DFT results

PBE+U predicts that Ba3Eu2Nb4O15 (barium europium niobium oxide) [P-3m1] has a net spin moment of 0.58 μB/atom.

rev-vdW-DF2 predicts that HfSSe [P3m1] has a B_0 of 36 GPa.

PET-OMAD-S (machine-learned potential) gives tin(IV) sulfide (SnS2) [P4_2/mnm] a volume of 23.2 Å3/atom.

SevenNet-l3i5+D3(BJ) (machine-learned potential) predicts that Pb2HfZrO6 (lead hafnium zirconium oxide) [R3m] has a Voigt–Reuss–Hill shear modulus of 56.61 GPa, a modulus of elasticity (Hill average) of 148.2 GPa, an elastic modulus C11 of 228.5 GPa, an elastic modulus C12 of 95.17 GPa, an elastic modulus C13 of 83.98 GPa and an elastic modulus C33 of 186.8 GPa.

r2SCAN predicts that GaAlB2N4 [Pm] (remark: doubtful) has a CBM effective mass of 0.49 m₀.

PBE gives Ta2MnB2 (tantalum manganese boride) [P4/mbm] a unit-cell edge length a of 5.838 Å and a lattice parameter c of 3.308 Å.

PBE gives zinc-blende gallium(III) phosphide [F-43m] ((001) in-plane biaxial strain of -3%, no out-of-plane cell relaxation) (remark: without LO-TO splitting) a maximum zone-center phonon frequency (no LO-TO splitting) of 372 cm^-1. When unstrained GaP (zinc blende, F-43m) is measured, the highest zone-centre phonon is 367 cm⁻¹ (Raman spectroscopy).

PBE+D3(BJ) gives CuSbCl2I2 [P3m1] (remark: doubtful) a minimum first-shell coordination distance d_min of Cu of 2.697 Å.

EAM (force field) predicts that the Zr-Cu-Pb compound Zr5CuPb3 [P6_3/mcm] (biaxially strained by +1% in the (0001) plane) (remark: doubtful: it relaxed to a cell whose proportions differ from the given one's by over 8%) has a volume of 26.5 Å3/atom.

r2SCAN predicts that IGZO (InGaZnO4) [R3m] (biaxially strained by -0.75% in the (0001) plane) has a CBM effective mass of 0.23 m₀. When unstrained InGaZnO4 (amorphous) is measured, the electron mass is 0.34 m_e.

PBEsol gives the Nb-Mo-Pt-Al compound Nb3Mo3PtAl [Pmm2] (-3% strain applied along the [100] axis) a unit-cell edge length a of 4.879 Å, a unit cell dimension b of 5.083 Å, a lattice parameter c of 5.057 Å, a mass density of 10.44 g cm⁻³, an avg. NN distance r_NN of 2.553 Å and a minimum first-shell coordination distance d_min of Mo of 2.418 Å.

MACE-MPA-0 (machine-learned potential) predicts that Cu3IBr2 [P-3m1] (remark: without LO-TO splitting) has a maximum zone-center phonon frequency (no LO-TO splitting) of 120 cm^-1.